Computed values

* Ag1 Mg1 Sr2 (R3m): DFT-HSE06 density of states within about 0.2 eV of the Fermi level 0.617 states/eV per atom, mean Fermi velocity 5.893 10⁵ m/s
* elemental silver, uniaxially strained by +0.8% along [111]: DFT-HSE06 computed band gap 0.00 eV [experiment: unstrained Ag (Fm-3m): band gap 0 eV (a metal, no gap)]
* Pb2 Ru1 (I4/mcm): r2SCAN-L computed band gap 0.00 eV
* Mo1 Zr3 (Immm): HSE03 computed band gap 0.00 eV
* Ga4BAs5 (R3m): GFN1-xTB (tight binding) volume 21.8 Å³ per atom
* B1 Ga1 P2 (P-4m2): DFT-PBEsol (remark: without LO-TO splitting) highest zone-center phonon frequency 676 cm⁻¹
* Co1 Cu3 (C2/m): DFT-HSE06 computed band gap 0.00 eV
* Cs2 Hf1 Na2 S1 Se3 (P1): DFT-PBEsol computed band gap 2.65 eV
* C1 Ge1 Si6 (R3m), uniaxially strained by +2.4% along [1-100]: DFT-PBEsol (remark: without LO-TO splitting) highest zone-center phonon frequency 733 cm⁻¹
* MgZn3O4 (P-43m): MN15 computed band gap 4.78 eV [experiment: Mg0.25Zn0.75O (alloy, wurtzite, P63mc): band gap 3.8 eV (film, 300 K, optical absorption)]
* Cd4 Hg1 S6 Zn1 (P3m1), at the lattice parameters of Cd4HgZnSe6: DFT-HSE06 lowest optical phonon at the zone centre (negative if imaginary) 25.95 cm⁻¹
* Ge1 Pb3 S3 Se1 (R3m): optB88-vdW computed band gap 0.33 eV
* S5 Se1 Zn6 (C2/m): DFT (LDA) volume 15.8 Å³ per atom
* Al2 As2 In3 P3 (Imm2): DFT (LDA) volume 23.8 Å³ per atom
* Be1 Cd1 Se2 (P-4m2): LAK (remark: doubtful: the cell and its end members may not have kept one structure) energy of mixing from BeSe and CdSe in the F-43m structure 97.42 meV/atom
* AlB3P2Sb2 (Cmm2), at 6 GPa: DFT-HSE06 (remark: doubtful) computed band gap 0.30 eV
* Nb2FeZn3 (R-3m): MACE-MPA-0 (machine-learned potential) bulk modulus 141 GPa
* C1 Ga3 Ge1 N3 (Pm), pressurized to 4.5 GPa: DFT-HSE06 computed band gap 3.40 eV
* MgNi2In (P63/mmc): DFT-PBEsol resistivity at 300 K 11.0 μΩ cm
* Be1 Mg2 Se3 (Cc), at the lattice parameters of Mg2BeS3: DFT-r2SCAN (remark: without LO-TO splitting) highest zone-center phonon frequency 580 cm⁻¹
* GaSbSSe3 (P1): DFT-PBEsol (remark: without LO-TO splitting) highest zone-center phonon frequency 338 cm⁻¹
* Cl1 N2 Sr2 (C2/c), under biaxial strain of -2% in the (001) plane: DFT-HSE06 computed band gap 0.00 eV
* wurtzite indium(III) antimonide (P6_3mc), +3.6% shear deformation between [1-100] and [0001]: DFT-PBEsol (remark: without LO-TO splitting) highest zone-center phonon frequency 175 cm⁻¹ [experiment: unstrained InSb (zincblende, F-43m): highest zone-centre phonon 179.6 cm⁻¹ (300 K, polarized micro-Raman)]
* Al2 Co1 Ru1 (Fm-3m): DFT-PBEsol resistivity at 300 K 5.6 μΩ cm
* Pd1 Ru1 Y2 Zn1 (Imm2): optB88-vdW (remark: doubtful: it includes the strain energy of another functional's geometry) formation energy -0.64 eV per atom
* caesium peroxide (Cmce): DFT-PBEsol mean electronic relative permittivity 3.393, long-wavelength refractive index (mean over directions) 1.842
* Cu1 Mo1 Rh1 (Imm2): DFT (LDA) volume 13.1 Å³ per atom
* Cu1 Ga1 Mg4 (I422), under biaxial strain of +1.5% in the (100) plane: DFT-HSE06 computed band gap 0.00 eV
* Br2 O2 Sr2 Zn1 (C2/m), under biaxial strain of +1% in the (100) plane: DFT-r2SCAN energy relative to the unstrained cell 0.875 meV/atom, mean in-plane stress, positive in tension 0.626 GPa
* Pb4SiGe3 (Pmm2): DFT (LDA) density of states within about 0.2 eV of the Fermi level 0.480 states/eV per atom
* Cu2 S1 Se3 Si1 Sr1 (P1): MACE-MPA-0 (machine-learned potential) volume 22.8 Å³ per atom
* Be2 S3 Se2 Te1 Zn4 (Cm): DFT-HSE06 mean distance from Te to its 4 nearest neighbours 2.489 Å, mean distance from S to its 4 nearest neighbours 2.329 Å